Computed values

When LiCaN (Pnma) is measured, the formation enthalpy is -0.749 eV/atom (powder, high-temperature oxide melt drop solution calorimetry).
Q: What does PET-OMat-S (machine-learned potential) give for LiCaN [#131]?
A: The formation energy is -0.7 eV per atom.

Task: estimate the WC result for ordered In0.4Al0.6As [#160] (remark: doubtful: it includes the strain energy of another functional's geometry).
Answer: formation energy -0.3 eV per atom